## thortveitite-type In2Ge2O7 (C2/m), (110) surface, 10.6 Å film
HSE06@PBE results
calculated energy gap: 3.20 eV
measured: bulk In2Ge2O7 (C2/m): band gap = 4.43 eV

## beta-SiC
DFT-LDA results
calculated energy gap: 1.36 eV
measured: band gap = 2.3 eV (β (cubic, 3C))

## orthorhombic ordered Al0.5In0.25Ga0.25Te0.75Se0.25 (#71)
DFT (PBEsol) results
average volume per atom: 24.5 Å3/atom

## zinc-blende InSb (F-43m)
DFT (PBEsol) results
enthalpy of formation: -0.08 eV per atom
measured: formation enthalpy = -30.5 kJ/mol (cubic, 298 K)

## rhombohedral BaSrNF (11-20) surface (#160), 3.8 Å film
DFT (PBE) results
surface energy γ: 0.47 J/m^2

## monoclinic ordered SnS1.5Se0.5 (#8), 2D sheet, 1 layer
r2SCAN+D3(BJ) results
cleaving energy: 0.28 J/m^2

## trigonal LiAuSn2 (10-10) surface (#164), 3.8 Å film
DFT (r2SCAN) results
density of states within about 0.2 eV of the Fermi energy: 0.447 states/eV per atom

## MgZrN2 (R-3m), (11-20) surface, 8.0 Å film
rVV10 results
remark: doubtful: it includes the strain energy of another functional's geometry
surface energy γ: 2.75 J/m^2

## lautite (CuAsS), phosphorus dopant on a sulfur site, 1 in 8
DFT-LDA results
density of states within about 0.4 eV of the Fermi energy: 0.162 states/eV per atom

## MgCdZnTe3 (P3m1), (11-20) surface, 6.8 Å film
PBEsol+D3 results
remark: doubtful: it includes the strain energy of another functional's geometry
surface energy γ: 0.50 J/m^2

## orthorhombic Ba3HfTi2O9 (#25), lead dopant on a barium site (site 1 of 2), 1 in 6
hybrid DFT (HSE06) results
calculated maximum gap around the Fermi energy: 3.747 eV
calculated energy separation between the highest filled and lowest empty states: 3.747 eV

## monoclinic ordered Sr0.5Ca0.5Si2 (#13)
DFT (r2SCAN) results
average bond length from Sr to its 12 closest atoms: 3.256 Å
average bond length from Ca to its 12 closest atoms: 3.237 Å

## hexagonal LuS (10-10) surface (#194), 9.4 Å film
DFT (r2SCAN) results
electronic density of states at the Fermi level N(EF): 0.585 states/eV per atom

## rhombohedral ordered Ge0.25Si0.75 (#160), gallium dopant on a silicon site (next to 4 Si), under +1% of biaxial strain in the (0001) plane ({111} on the underlying cubic axes), 4.17% Ga
DFT (PBEsol) results
remark: doubtful
c lattice constant: 18.97 Å
doped-site bond distance d_avg, averaged over the 4 nearest neighbours: 2.395 Å

## orthorhombic ordered Si0.25Ge0.75O2 (#71)
DFT (PBEsol) results
lattice parameter a: 5.674 Å
unit-cell edge length b: 6.167 Å
c lattice constant: 6.188 Å

## cubic PdSe2 (#205)
DFT (PBEsol) results
density of states within about 0.4 eV of the Fermi energy: 0.561 states/eV per atom

## orthorhombic BiVN2F2 (#65)
MACE-MPA-0 (machine-learned potential) results
remark: without LO-TO splitting
highest phonon wavenumber at q = 0 (without LO–TO splitting): 733 1/cm

## YCu (Pm-3m)
DFT (PBE) results
lattice parameter a: 3.477 Å
theoretical density: 6.024 g/cm³
avg. NN distance rNN: 3.011 Å
shortest interatomic distance: 3.011 Å
measured: a = 3.477 Å (300 K)

## tetragonal ThOs2Si2 (100) surface (#139), 8.4 Å film
DFT (PBEsol) results
surface energy γ: 2.49 J/m^2

## hexagonal Cr3Fe3Ge2 (#187)
DFT (PBE) results
density of states within about 0.4 eV of the Fermi energy: 1.015 states/eV per atom
spin polarization P close to the Fermi level: 0.46 %
maximum site-projected spin moment: 1.923 Bohr magnetons

## trigonal SnSi2CGe2 (11-20) surface (#156), 5.7 Å film
DFT (PBEsol) results
surface energy γ: 1.12 J/m^2

## tetragonal ThRh2Si2 (#139), bismuth dopant on a silicon site, 1 in 10
DFT (r2SCAN) results
ΔE_sub: 2.54 eV

## Mo2SSeTe2 (P3m1), neutral Te vacancy (site 2 of 2), 24-atom cell
HSE06@PBE results
calculated maximum gap around the Fermi energy: 0.683 eV
calculated energy separation between the highest filled and lowest empty states: 0.683 eV

## rhombohedral ordered In0.5Al0.5P0.5Sb0.5 (#160), neutral antimony-site vacancy, 28-atom cell, from the pure elements
DFT (PBE) results
remark: doubtful: it includes the strain energy of another functional's geometry
ΔEf: -0.32 eV

## rhombohedral Li4CaMgSi2 (#160)
DFT (PBEsol) results
average volume per atom: 18.3 Å3/atom

## BiSbSeTe2, neutral antimony-site vacancy (next to 6 Te) in a sheet, 20-atom cell
SCAN results
remark: doubtful
work function Φ: 5.08 eV

## orthorhombic CaSO4 (#31), neutral oxygen-site vacancy (site 1 of 3), 24-atom cell, from the pure elements
vdW-DF-cx results
remark: doubtful: it includes the strain energy of another functional's geometry
ΔEf: 2.74 eV

## tetragonal YLuN2 (110) surface (#123), 9.5 Å film
DFT-LDA results
avg. NN distance rNN: 2.283 Å
slab thickness between the outermost nuclei: 7.127 Å
shortest interatomic distance: 2.230 Å

## monoclinic ordered Cd0.6Hg0.4Se0.4Te0.6 (#8)
WC results
calculated energy separation between the highest filled and lowest empty states: 0.000 eV

## rhombohedral ReRu (10-10) surface (#166), 5.5 Å film
PET-OMat-S (machine-learned potential) results
surface energy γ: 2.86 J/m^2

## MoSeTe, 2D sheet
rSCAN results
remark: doubtful
ionisation energy: 5.01 eV

## AlAs, neutral aluminum-site vacancy, 32-atom cell
DFT-LDA results
remark: doubtful: the moment doesn't fit the electron count, so bands are partly filled on this k-mesh
calculated maximum gap around the Fermi energy: 1.141 eV
calculated energy separation between the highest filled and lowest empty states: 0.000 eV
measured: undoped AlAs (F-43m): band gap = 2.16 eV (298 K)